First-principles data

Na4SeSO8 (space group #22), -1.2% uniaxial strain along [100] / HSE06+D3(BJ) / calculated minimum direct energy gap 5.991 eV
GeTiO4 (space group #164) / PBE / calculated minimum direct energy gap 2.908 eV
Ga2InP3 (space group #156), -1.5% biaxial strain in the (0001) plane / HSE06@PBE / calculated minimum direct energy gap 1.843 eV
ordered K0.5Rb0.5AuO2 (space group #38), -3% biaxial strain in the (001) plane / HSE06@PBE / calculated minimum direct energy gap 3.807 eV
silicon(IV) oxide (space group #141) / BLYP+D3(BJ) / calculated minimum direct energy gap 6.527 eV [measured: SiO2 (P42/mnm): optical gap 8.75 eV (single crystal, 290 K, optical absorption threshold)]
PbCdSSe (space group #160), +1% biaxial strain in the (11-20) plane / AM05 / calculated minimum direct energy gap 1.001 eV
alpha-germanium(II) telluride / SCAN / calculated minimum direct energy gap 0.508 eV
ordered K0.5Na0.5TaO3 (space group #123), +2.4% biaxial strain in the (110) plane, other dimensions held / PBE / calculated minimum direct energy gap 2.199 eV